DFT results

formula; symmetry; case; method; remark; result; observed
CaAl2S2Se2; Cccm; neutral S vacancy, 56-atom cell; HSE06; -; "mean radial displacement of the defect's first coordination shell (positive outward) -0.176 Å; maximum change in position of a host atom 0.211 Å"; -
ZrMn2Pd9 intermetallic; P4/mmm, No. 123; Cd_Pd defect (site 4 of 4), 1-in-18 replacement; PET-OMat-S (machine-learned potential); -; substitution energy E_sub 0.11 eV; -
Cs2NaCeCl6; Fm-3m; -; PBEsol+SOC; doubtful: the moment doesn't fit the electron count, so bands are partly filled on this k-mesh; "max. atomic spin moment ms 0.932 μB; largest orbital moment magnitude on any atom 0.674 μB"; -
ClCuSe2; P21/c, No. 14; 2D form, 3L; r2SCAN+D3(BJ)-ATM; -; electron band mass 1.02 m_e; -
iron ruthenium phosphide (FeRu3P4); C2, No. 5; -; PET-OMat-S (machine-learned potential); -; V/N 13.5 Å^3/atom; -
TiIrAu; C2/m; -; r2SCAN+SOC; -; density of states within about 0.2 eV of the Fermi energy 0.546 states/eV per atom; -
Ti3B4; C2/m; -; PBEsol; -; density of states within about 0.4 eV of the Fermi energy 0.411 states/eV per atom; -
strontium lanthanum tin oxide (SrLa2SnO6); R3, No. 146; -; MACE-MPA-0 (machine-learned potential); -; V/N 16.2 Å^3/atom; -
ZnS (zinc(II) sulfide); P3m1, No. 156; Ge_Zn defect (site 1 of 8), 1-in-24 replacement; r2SCAN+rVV10; -; substitution energy E_sub 2.76 eV; -
Ag5AuCu10 intermetallic; Immm, No. 71; -; PET-MAD-S 1.6 (machine-learned potential); -; bulk modulus B 119 GPa; -
SrSiAs2; I-42d; (110) surface, 5.0 Å film; PBEsol+D3(BJ); doubtful: it includes the strain energy of another functional's geometry; γ_surf 0.85 J/m2; -
Ti3Mo2Zn; -; (101) film, about 9 Å thick ({310} on the underlying cubic axes), with Nb for the outermost Ti; vdW-DF-cx; -; density of states within about 0.2 eV of the Fermi energy 1.075 states/eV per atom; -
Ag2CdSSiTe3; P1, No. 1; -; PET-OMAD-S (machine-learned potential); -; heat of formation -0.17 eV per atom; -
Mg4AuCu2Ga intermetallic; C2/m, No. 12; -; HISS; -; V/N 16.9 Å^3/atom; -
NbRu3Al2; P4/mmm; Zn substituting for Al, 1 in 8; HSE06; -; density of states within about 0.4 eV of the Fermi energy 0.297 states/eV per atom; -
Nb2Ga intermetallic; I4/mmm, No. 139; -; LAK; -; density of states within about 0.4 eV of the Fermi energy 0.817 states/eV per atom; -
vanadium sulfide (V2S); P4/nmm, No. 129; -; r2SCAN+D3(BJ); -; V/N 13.9 Å^3/atom; -
Ag2AlAsS4; P1, No. 1; Ge_As defect, 1-in-4 replacement; DSH; doubtful; "calculated largest gap near EF 0.894 eV; calculated E_LUMO − E_HOMO 0.894 eV"; -
TiSe; Pnma; (110) surface, 9.0 Å film; LDA; doubtful: it includes the strain energy of another functional's geometry; γ_surf 1.65 J/m2; -
Cs2F5MoO; I4mm, No. 107; -; HSE06; -; V/N 22.3 Å^3/atom; -
Nb2WMo6 intermetallic; C2/m, No. 12; (110) surface, t_film = 8.4 Å; HSE03; -; density of states within about 0.2 eV of the Fermi energy 0.705 states/eV per atom; -
yttrium nickel arsenide (Y5Ni2As); Fmmm, No. 69; -; HSE06; -; density of states within about 0.4 eV of the Fermi energy 0.638 states/eV per atom; -
WZ indium(III) arsenide; -; Li_In defect, 1-in-18 replacement; r2SCAN; -; substitution energy E_sub 1.18 eV; -
YSc3Al4 intermetallic; Im-3m, No. 229; -; PBEsol; -; "density of states within about 0.4 eV of the Fermi energy 0.495 states/eV per atom; Voigt–Reuss–Hill shear modulus 41.74 GPa; Young's modulus E in the Hill approximation 105.8 GPa; maximum phonon frequency at Γ (simulation cell) 332.9 1/cm; mixing energy relative to YAl and ScAl in the Pm-3m structure 28.23 meV/atom; Poisson's ratio (Voigt–Reuss–Hill average) 0.268"; -
hafnium nickel boride (HfNi2B2); I4/mmm, No. 139; (100) surface, t_film = 8.5 Å; HSE06; -; calculated electronic band gap 0.00 eV; -
potassium lithium gallium arsenide (K2LiGaAs2); Cmce, No. 64; -; PBEsol; -; V/N 24.3 Å^3/atom; volume = 24.63 Å³/atom (diffraction)
Bi3AsTe3; P21/m; (010) surface, 4.3 Å film; PBEsol; -; "nearest-neighbor distance averaged over all atoms 2.811 Å; geometric slab thickness excluding atomic radii 3.001 Å; min. internuclear distance 2.736 Å"; -
NiCu3 intermetallic; P4/mmm, No. 123; -; r2SCAN; -; heat of formation 0.03 eV per atom; -
HfTaNb intermetallic; P3m1, No. 156; (11-20) surface, t_film = 7.0 Å; r2SCAN+SOC; -; calculated electronic band gap 0.00 eV; -
magnetite (Fe3O4); Fd-3m; -; HSE06; -; "density of states within about 0.4 eV of the Fermi energy 0.192 states/eV per atom; spin polarisation near the Fermi level -100 %; max. atomic spin moment ms 4.012 μB"; ordered moment = 3.7 μB (powder, for Fe, 298 K, B (octahedral) site, room temperature uncertain)
(100)-oriented B2CRh2Th surface; I4/mmm, No. 139; t_film = 7.7 Å; r2SCAN+SOC; -; workfunction 4.16 eV; -
Zr4NbAu3 intermetallic; P4/mmm, No. 123; In_Au defect (8-fold site), 1-in-12 replacement; PBEsol; -; density of states within about 0.4 eV of the Fermi energy 1.067 states/eV per atom; -